First-principles data

With DFT-PBE, we obtain for VSeO5 [Pnma] a ΔHf of -1.3 eV atom⁻¹.
With DFT-r2SCAN, we obtain for Mo a c44 of 105.5 GPa, an isotropic Poisson ratio (VRH) of 0.301, a polycrystalline longitudinal sound velocity of 6.594 km/s, a vt (polycrystal) of 3.519 km/s and a θD from elastic constants of 467.5 K. Experiment gives it a C44 of 110 GPa (single crystal, 293 K, ultrasonic), a Poisson's ratio of 0.32, a longitudinal speed of sound of 6250 m/s (bcc), a transverse speed of sound of 3350 m/s (298 K) and a Debye temperature of 379 K (calorimetric).
Calculations on MoSiC2 [P3m1] (+3% biaxial strain in the (10-10) plane) with r2SCAN+SOC (remark: doubtful: the average over energy may be far from the value at the Fermi level itself, and can even change the other way) yield a density of states N(E) averaged over approximately EF ± 0.2 eV of 0.288 states/eV per atom.
With HSE06@PBE, we obtain for MgZn3O4 [P3m1] ((0001) plane strained biaxially by +0.8%) a calculated min. direct gap of 2.989 eV. Experiment gives Mg0.25Zn0.75O (alloy, wurtzite, P63mc) a band gap of 3.8 eV (film, 300 K, optical absorption).